Calculated properties

formula	symmetry	case	method	result	measured
ScBiKr2F6	Fm-3m	-	HSE	theoretical bandgap 7.14 eV	-
La6PbBi	Fm-3m	-	isotropic Eliashberg theory in r2SCAN	superconducting transition temperature from isotropic Eliashberg theory 7.5 K	-
ScCsO2	Pna21	-	r²SCAN	ΔE_f -2.92 eV per atom	-
Ga3MgEr	Imma	-	r²SCAN	crystal density 7.06 g/cm³; energy above the lowest-energy combination of other phases 29 meV atom⁻¹; total DOS at the Fermi energy 0.29 per eV per atom	-
AgNa3O2	Ibam	-	r²SCAN	theoretical bandgap 1.53 eV	-
tetragonal SnSrO3	I4/mcm	-	r2SCAN, averaged at 300 K	average hole effective mass 2.13 m₀	-
Sc3BSb	Pm-3m	-	r²SCAN	total magnetic moment per atom 0.00 μ_B/atom	-
YCu	Pm-3m	-	r2SCAN, from the optical spectrum	free-carrier plasma energy 5.35 eV	-
ScRhGe	P-62m	-	r²SCAN	theoretical bandgap 0.00 eV	-
Cu2BiTl3Te4	C2/m	-	r2SCAN+rVV10	crystal density 8.19 g/cm³; cohesive energy E_c 3.01 eV per atom	-
TlSbSe2	Cm	-	r2SCAN+rVV10	total magnetic moment per atom 0.00 μ_B/atom	-
Hf3GeO8	I-42m	-	HSE	theoretical direct gap E_g^dir 6.59 eV	-
alpha-Rh2O3	-	-	r²SCAN	shear modulus of elasticity 112 GPa; elastic modulus 293 GPa	-
Ca4P2O	I4/mmm	-	r²SCAN	electronic dielectric constant 6.50	-
ZnYCsSe3	Cmcm	-	r2SCAN+rVV10	ΔE_f -1.67 eV per atom	-
Pd2RhCsSb2	P-3m1	wavelength: 633, thickness: 10	GGA-PBEsol	volume-normalized absorption cross-section of a small spherical particle in water, averaged over λ = 400–700 nm 23.8 μm² per μm³; volume-normalized absorption cross-section of a small spherical particle in water, averaged over λ = 700–1350 nm 6.5 μm² per μm³; avg. imaginary dielectric constant from band-to-band transitions (800–2500 nm) 12.1	-
Na3Pb2La3Se8	C222	-	r²SCAN	theoretical bandgap 1.96 eV	-
AlGaSb2	R3m	start: r²SCAN	G₀W₀@r2SCAN	lowest direct E_g^QP (G0W0 from r2SCAN) 1.20 eV; lowest direct bandgap relative to the fundamental bandgap (one-shot GW from r2SCAN) 0.00 eV	-
Os2Pr	Fd-3m	-	r²SCAN	ΔE_f -0.04 eV per atom	-
Bi2In2TeSe5	R3m	-	HSE06+D3	V/N 26.3 Å^3/atom	-
TlI	P63/mmc	-	r2SCAN+rVV10	V/N 42.3 Å^3/atom	TlI (Pm-3m): volume = 36.99 Å³/atom (diffraction)
BeMgGeSe4	I-4	temperature: 300, carriers: holes, doping: 19	AMSET in r2SCAN with spin-orbit coupling	p-type Seebeck coefficient S (10¹⁹ cm⁻³, 300 K, AMSET) 292 uV/K	-
Th5SiBi3	P63/mcm	-	PBEsol, at 300 K with vibrations	finite-temperature volume V at room temperature (DFT-PBEsol, vibrations included) 28.74 Å^3/atom	-
tetradymite-type Bi2Te2Se	R-3m	-	r2SCAN with spin-orbit coupling	E_inv (r2SCAN, negative for inverted bands) -0.37 eV	-